Calculated properties

At the HSE06@PBE level, a (100)-oriented surface of zinc(II) oxide (ZnO) (P4$_2$/mnm, #136) (11.1 Å film) (remark: doubtful: differences from other cells or methods may come from unequal k-meshes, smearings or other settings) shows a calculated E$_g$^dir of 2.735 eV. As measured, bulk ZnO (P63mc) has a band gap of 3.4 eV (0 K).
At the PET-OMAD-S (machine-learned potential) level, rubidium hexafluoronickelate(IV) (Rb$_2$NiF$_6$) (Fm$\bar{3}$m, #225) shows a volume of 16.7 Å³ per atom. When it is measured, the volume is 16.83 Å³/atom (diffraction).
At the WC level, LiAgSnSbAs (Pmm2, #25) shows a volume of 24.6 Å³ per atom.
According to PET-OMat-S (machine-learned potential), Rh$_2$CoNiTiAl$_3$ (Amm2, #38) has a volume of 13.2 Å³ per atom.
According to DFT-PBE, Ti substituting for V in V2HfMoO8 (Cmmm) (1 in 4) has an electronic density of states near the Fermi level (within about 0.4 eV) of 0.412 states/eV per atom, a spin polarisation near the Fermi level of 83.48 %, a total magnetic moment per cell of 7 Bohr magnetons and a maximum site-projected spin moment of 1.451 Bohr magnetons.
According to DFT-PBE, the (100) surface of K2PtH4 (I4/mmm) (11.3 Å film) has a VBM depth below vacuum of 4.65 eV.
At the SCAN level, the (110) surface of PbSnTe2 (P4/mmm) (9.6 Å film) (remark: doubtful: it includes the strain energy of another functional's geometry) shows a surface energy σ of 0.25 J/m^2.
According to HSE03, a 2D form of germanium monoselenide (GeSe) (under -1% of biaxial strain in its plane) (remark: doubtful) has a VBM depth below vacuum of 5.97 eV.
According to DFT-PBEsol, a (110) film of GaAs (about 10 Å thick, with P for the outermost As) has an electron affinity (EA) of 4.41 eV.
At the PW91 level, CdHgSe$_2$(11$\bar{2}$0) (P3m1, #156) (6.5 Å film) shows a calculated E$_g$^dir of 1.663 eV.
At the DFT-PBE level, Hg$_2$PI (R3m, #160) shows an electronic density of states near the Fermi level (within about 0.4 eV) of 0.079 states/eV per atom.
According to DFT-PBE, the (010) surface of TiPtSi2 (Pmn21) (11.3 Å film) has an electronic density of states near the Fermi level (within about 0.2 eV) of 0.757 states/eV per atom.
At the DFT-PBEsol level, α-V2O5 (Pmmn) shows a lattice parameter a of 3.541 angstrom, a b-axis length of 11.53 angstrom and a lattice constant c of 4.332 angstrom. Measurements on V2O5 (Pmmn) find a = 3.564, b = 11.512, c = 4.368 Å (292 K, diffraction, on the paper's own axes).
At the DFT-PBEsol level, a (10$\bar{1}$0)-oriented surface of caesium dichloroiodide (CsICl$_2$) (R$\bar{3}$m, #166) (3.6 Å film) shows a VBM depth below vacuum of 6.62 eV.
According to PET-MAD-S 1.6 (machine-learned potential), Ga$_2$NP(11$\bar{2}$0) (P3m1, #156) (5.3 Å film) has a surface energy σ of 0.68 J/m^2.
At the DFT-PBEsol level, a thin film exposing the (110) face of cadmium sulphide (CdS) (about 10 Å thick) shows a VBM depth below vacuum of 5.95 eV.
According to hybrid DFT (HSE06), Al8As7Bi (Pmm2) has a calculated largest spacing between adjacent energy levels near the Fermi level of 1.157 eV and a calculated energy separation between the highest filled and lowest empty states of 1.157 eV.
According to DFT (r2SCAN), 3C-silicon carbide (F$\bar{4}$3m, #216) has a bulk modulus B of 227 GPa. Experimentally, it has a bulk modulus of 220 GPa (β).
At the r2SCAN+rVV10 level, SrBiSbO6 (P312) shows a ΔH$_f$ of -1.84 eV atom⁻¹.
At the HSE06@PBE level, SiGe(010) (Pmm2, #25) (13.9 Å film, hydrogen-capped) shows a VBM depth below vacuum of 4.86 eV.
At the hybrid DFT (HSE06) level, Al$_2$InN$_3$(10$\bar{1}$0) (P$\bar{3}$m1, #164) (5.2 Å film) (remark: doubtful: the k-points may have missed a band edge, or a crossing of bands) shows a calculated E$_{gap}$ of 0.25 eV.
According to PBE+D3(BJ), AgInI$_4$ (P2/m, #10) has a bulk modulus B of 17 GPa.
At the LAK level, corundum-type indium(III) oxide(0001) (12.1 Å film) (remark: doubtful: it includes the strain energy of another functional's geometry) shows a surface energy σ of 1.47 J/m^2.
According to DFT (LDA), the (100) surface of NaZn2Ga2 (I4/mmm) (4.0 Å film) has an electronic density of states near the Fermi level (within about 0.2 eV) of 0.429 states/eV per atom.